compound; symmetry; theory; remark; result; measured
Ca2PtGe3; P6/mmm; r2SCAN; -; "high-frequency edge of the phonon DOS 270 cm-1; phonon band centre 148 cm-1; T_D derived from the average phonon frequency 284 K; maximum phonon gap 9 cm-1; zero-point vibrational energy 27.6 meV atom⁻¹; isochoric specific heat capacity (298 K) 0.289 J/g·K"; Debye temperature = 305 K (calorimetric, specific heat)
AgHg2BSe4; I-4; r²SCAN+rVV10; may be too low, without LO-TO splitting; high-frequency edge of the phonon DOS 561 cm-1; -
LiTa3O8; C2/c; r2SCAN; -; "high-frequency edge of the phonon DOS 918 cm-1; phonon band centre 377 cm-1; T_D derived from the average phonon frequency 723 K; maximum phonon gap 82 cm-1; zero-point vibrational energy 70.1 meV atom⁻¹; isochoric specific heat capacity (298 K) 0.330 J/g·K"; -
YAgW2O8; C2/m; r2SCAN; -; "high-frequency edge of the phonon DOS 965 cm-1; highest zone-center longitudinal optical phonon frequency 961 cm-1; phonon band centre 361 cm-1; T_D derived from the average phonon frequency 693 K; maximum phonon gap 39 cm-1; zero-point vibrational energy 67.2 meV atom⁻¹"; -